First-principles data

When YTaO4 (P2/c) is measured, the volume is 12.25 Å³/atom (diffraction).
Q: What does MACE-MPA-0+D3(BJ) (machine-learned potential) give for YTaO4 (P21)?
A: The volume is 12.0 Å3/atom.

Q: What does PET-OMat-S (machine-learned potential) give for Si2CGe (P3m1)?
A: The volume is 15.3 Å3/atom.